DFT results

With r2SCAN, we obtain for zinc-blende AlAs an elastic constant C33 of 117 GPa, an elastic constant C44 of 58.3 GPa and an elastic constant C66 of 58.3 GPa. Experiment gives it a C44 of 59.5 GPa (zinc blende, 300 K).
Calculations on perovskite KZnF3 (Pm-3m) with PBE yield an energy of formation of -2.54 eV/atom.
Calculations on chalcopyrite AgAlS2 (I-42d) with AM05 yield a computed band gap of 1.91 eV. In experiments on it, the band gap is 3.13 eV (chalcopyrite).
With HSE06, we obtain for forsterite (Mg2SiO4) (Pnma) a computed least direct gap of 6.69 eV. In the lab, it shows a band gap of 7.8 eV (forsterite).
Calculations on PdCrO2 (R-3m) with r²SCANh yield a lattice constant a of 2.923 Å and a lattice constant c of 18.057 Å. In the lab, it shows a = 2.923, c = 18.093 Å (delafossite, 300 K, hexagonal setting, synchrotron X-ray powder diffraction).
With PBE, we obtain for LiIn (Fd-3m) an isotropic shear modulus of 9.06 GPa, an isotropic Young's modulus of 24.9 GPa, an isotropic Poisson's ratio of 0.374, an elastic constant C11 of 34.6 GPa, an elastic constant C12 of 32.3 GPa and an elastic constant C13 of 32.3 GPa. Experiment gives LiIn (Fd-3m) a C11 of 56 GPa and a C12 of 41.69 GPa (single crystal, 293 K, ultrasonic).
With BLYP, we obtain for CaV2O6 (C2/m) (remark: it relaxed far from the starting structure) an electronic permittivity of 3.73.
Calculations on inyoite (CaB3O3(OH)5·4H2O) with SCAN (remark: it relaxed far from the starting structure) yield a bulk modulus of 33 GPa.
With r²SCAN+U+rVV10, we obtain for lawrencite (FeCl2) an energy of formation of -1.22 eV/atom. Measurements on FeCl2 (R-3m) find a formation enthalpy of -342 kJ/mol (trigonal).
With vdW-DF2, we obtain for Cs2MgGe3Se8 (P212121) a volume of 34.7 Å³/atom. Measurements on it find a volume of 30.95 Å³/atom (293 K, diffraction).
With r²SCANh, we obtain for zinc-blende AlP (F-43m) a bulk modulus of 92 GPa. As measured, it has a bulk modulus of 95 GPa.
Calculations on NaBO2 (R-3c) with revTPSS yield a lattice constant a of 11.940 Å and a lattice constant c of 6.481 Å. As measured, it has a = 11.93, c = 6.46 Å.
Calculations on crocoite (PbCrO4) with rVV10 yield a lattice constant a of 6.876 Å, a lattice constant b of 7.489 Å, a lattice constant c of 8.791 Å and a cell angle β of 127.37 degrees. In experiments on it, b = 7.406 Å (4.5 K, time-of-flight neutron powder diffraction, on the paper's own axes).
With HSE06, corrected for spin-orbit coupling, we obtain for Pb2O3 (P21/c) an energy of formation of -0.77 eV/atom. In experiments on it, the formation enthalpy is -491.7 kJ/mol, or -1.019 eV/atom (298 K).
Calculations on Gd4GaSbS9 (Aea2) with r²SCAN0 yield a computed least direct gap of 4.12 eV. In experiments on Gd4GaSbS9 (Aea2), the band gap is 2.41 eV (orthorhombic).
Calculations on Rb2ZrF6 (P-3m1) with r²SCAN+rVV10 (remark: the highest of several in any direction) yield a LO phonon at Γ of 589 cm⁻¹.
Calculations on cubic ScF3 with revPBE yield an elastic constant C33 of 215 GPa, an elastic constant C44 of 19.1 GPa and an elastic constant C66 of 19.1 GPa.
Calculations on GdAgGe (P-62m) with r²SCAN+D3 yield a volume of 20.7 Å³/atom. Experimentally, GdAgGe (P-62m) has a volume of 20.92 Å³/atom (diffraction).
With HSEsol, we obtain for monoclinic CuO (C2/c) (remark: in its own antiferromagnetic order) a net moment of 0.00 μB/atom.
With LAK, we obtain for tetragonal BiOI (P4/nmm) an energy of formation of -1.00 eV/atom.
Calculations on TlAsSe2 (P21/c) with HSE06+D3 yield a volume of 25.9 Å³/atom. In the lab, it shows a volume of 27.29 Å³/atom (293 K, diffraction).
With PBE0, we obtain for Ti3AlC2 MAX phase a Debye temperature of 835 K. When it is measured, the Debye temperature is 758 K (312 MAX phase, from elastic constants).
Calculations on bixbyite Gd2O3 with r²SCAN+rVV10 yield a volume of 15.6 Å³/atom. As measured, it has a volume of 15.80 Å³/atom (293 K, diffraction).
With r²SCAN-L, we obtain for P2Se5 (P21/c) a computed least direct gap of 1.32 eV.
Calculations on orthorhombic As2O5 with PBE+D3 yield a computed band gap of 1.74 eV.
Calculations on YNiC2 (Amm2) with revPBE yield a volume of 12.4 Å³/atom.
With rev-vdW-DF2, we obtain for hexagonal ReB2 an elastic constant C33 of 1020 GPa, an elastic constant C44 of 261 GPa and an elastic constant C66 of 242 GPa. As measured, it has a C33 of 1023 GPa (hexagonal ReB2 type, 295 K, resonant ultrasound spectroscopy), a C44 of 269 GPa (hexagonal ReB2 type, 295 K, resonant ultrasound spectroscopy) and a C66 of 241 GPa (hexagonal ReB2 type, 295 K, resonant ultrasound spectroscopy).
Calculations on Na2In2SiS6 (Cc) with r2SCAN yield an energy of formation of -1.03 eV/atom.
Calculations on dolerophanite (Cu2O(SO4)) with PBE yield a computed least direct gap of 0.36 eV.
With HSE06, we obtain for rock-salt CaTe (Fm-3m) a volume of 32.4 Å³/atom. Experimentally, CaTe (Fm-3m) has a volume of 31.93 Å³/atom (diffraction).
With BLYP, we obtain for Er2CdS4 spinel a lattice constant a of 11.396 Å. When it is measured, a = 11.1 Å (experimental value from ICSD).
Calculations on alpha-Al2O3 (R-3c) (on the r2SCAN structure) with r²SCAN with independent particles and HSE06's gap, at long wavelengths yield a refractive index of 1.71 and a birefringence of 0.0101. In experiments on it, the refractive index is 1.762 (sapphire, mean index) and the size of the birefringence is 0.008 (corundum, single crystal, visible).